With HSE06, we obtain for monoclinic MgAl2Se2S2 [C2, No. 5] a calculated minimum direct band gap of 3.665 eV and an orientationally averaged effective hole mass (harmonic average) of 1.214 m0.
Calculations on monoclinic V10Os [C2/m, No. 12] with HSE06 yield an electronic density of states near the Fermi level (within about 0.4 eV) of 0.904 states/eV per atom.
Calculations on CTe2 [P42/mnm] (at 2 GPa) with TASK (remark: doubtful) yield an orientationally averaged effective hole mass (harmonic average) of 0.378 m0.
Calculations on triclinic C22H12N2O2S [P-1, No. 2] (at 1 GPa) with PBEsol+D3(BJ) (remark: doubtful) yield an orientationally averaged effective hole mass (harmonic average) of 5.613 m0.
With PET-OMAD-S (machine-learned potential), we obtain for rock-salt LuBi [Fm-3m, No. 225] (-1.5% uniaxial strain along [001]) a ΔE vs. the undeformed cell of 2.363 meV atom⁻¹ and a longitudinal stress in uniaxial tension (+) or compression (−) of -1.710 GPa.
With r2SCAN, we obtain for Si [Ia-3] a lowest ω_opt(Γ) (< 0 if imaginary) of 174.3 cm-1.
Calculations on orthorhombic Ce5P4S [Immm, No. 71] with PET-OMat-S (machine-learned potential) yield a lowest ω_opt(Γ) (< 0 if imaginary) of 68.71 cm-1.
With MACE-MPA-0 (machine-learned potential), we obtain for Ni2Te3 [R-3] a Voigt–Reuss–Hill shear modulus of 28.61 GPa, a modulus of elasticity (Hill average) of 74.46 GPa, a c11 of 118.7 GPa, a c12 of 53.10 GPa, a c13 of 39.66 GPa and a c33 of 77.80 GPa.
With HSEsol, we obtain for Cu4ZnCdSn2S8 [C2] (+2% biaxial strain in the (001) plane, other dimensions held) a calculated minimum direct band gap of 1.187 eV.
Calculations on Ag6Cu [C2/m] with PBEsol yield a volume of 16 Å³/atom.
Calculations on rhombohedral Pb4SnS2Se3 [R-3m, No. 166] (+2% biaxial strain in the (0001) plane) with r2SCAN yield a unit-cell parameter a of 4.375 angstrom, a cell length c of 51.45 angstrom, a mass per unit volume of 7.293 g/cc, a mean nearest-neighbor separation of 3.032 angstrom, a minimum first-shell distance around Pb of 3.018 angstrom and a longest Pb bond length in the first coordination shell of 3.099 angstrom.
As measured, Al (Fm-3m) has a volume of 16.41 Å³/atom (diffraction). With HSE06, we obtain for cubic Al [Pm-3n, No. 223] a volume of 17 Å³/atom.
Calculations on cubic TaNi [Pm-3m, No. 221] with HSE06 (remark: doubtful: a missing or small moment may come from starting with too little spin, or none) yield an electronic density of states near the Fermi level (within about 0.2 eV) of 1.188 states/eV per atom and an average Fermi velocity of 3.703 10⁵ m/s.
Calculations on monoclinic PbTi3O7 [P2_1/m, No. 11] (+3% uniaxial strain along [010]) with PET-OMat-S (machine-learned potential) yield a ΔE vs. the undeformed cell of 6.642 meV atom⁻¹ and a longitudinal stress in uniaxial tension (+) or compression (−) of 5.609 GPa.
Calculations on orthorhombic CuO [Cmce, No. 64] (started as Cmce) with LDA yield an electronic density of states near the Fermi level (within about 0.2 eV) of 0.784 states/eV per atom.
Calculations on orthorhombic Ge4H11NO2Te [Pmn2_1, No. 31] with rVV10 yield an orientationally averaged effective hole mass (harmonic average) of 2.348 m0.